First-principles data

Ag2HgGeTe4 [I-4], -1.5% biaxial strain in the (001) plane | HSE06 | calculated VBM–CBM gap 0.55 eV
ZrTiNSe [R3m] | HSE06 | calculated VBM–CBM gap 0.00 eV
NbNi2Ag [P4/mmm] | PBEsol | calculated VBM–CBM gap 0.00 eV
K4HClBr2 [P2/m], +1.5% biaxial strain in the (001) plane | M06-SX | calculated VBM–CBM gap 4.95 eV
HgZn4S5 [I-4], (001) plane strained biaxially by +1.6%, remaining dimensions unchanged | r2SCAN | calculated VBM–CBM gap 1.76 eV
AgTi [Cmme], on the lattice of MgTi | PBEsol | calculated VBM–CBM gap 0.00 eV
Cd3In2GaP3Se3 [Cm], at a pressure of 3 GPa | GLLB-SC | calculated VBM–CBM gap 1.60 eV
In2Al2PAs3 [P-4m2] | LAK | calculated VBM–CBM gap 1.58 eV
LiNb3O8 [Cm], at a pressure of 8 GPa | DD-RSH-CAM | calculated VBM–CBM gap 5.09 eV [measured: LiNb3O8 (P21/c) at ambient pressure: band gap = 3.76 eV (powder, diffuse reflectance)]
BaSr2In4O9 [R32] | HSE06 | calculated VBM–CBM gap 3.04 eV
Mg3AlGaSe6 [R3m], +3% uniaxial strain along [1-100] | HISS+SOC | calculated VBM–CBM gap 0.72 eV
HgIn2Te4 [P-42m] | HSE06 | calculated VBM–CBM gap 1.32 eV [measured: HgIn2Te4 (I-4): band gap = 0.86 eV]
ScZn2GaAl [Imm2] | HSE06 | calculated VBM–CBM gap 0.00 eV
Ca2ScSe3 [Immm] | HSE06 | calculated VBM–CBM gap 0.00 eV
AlB2-type CrB2, +2.25% [1-100]/[11-20] shear strain | HISS | calculated VBM–CBM gap 0.00 eV [measured: unstrained CrB2 (P6/mmm): band gap = 0 eV (a metal, no gap)]
SrLiN [I4mm] | r2SCANh | calculated VBM–CBM gap 2.12 eV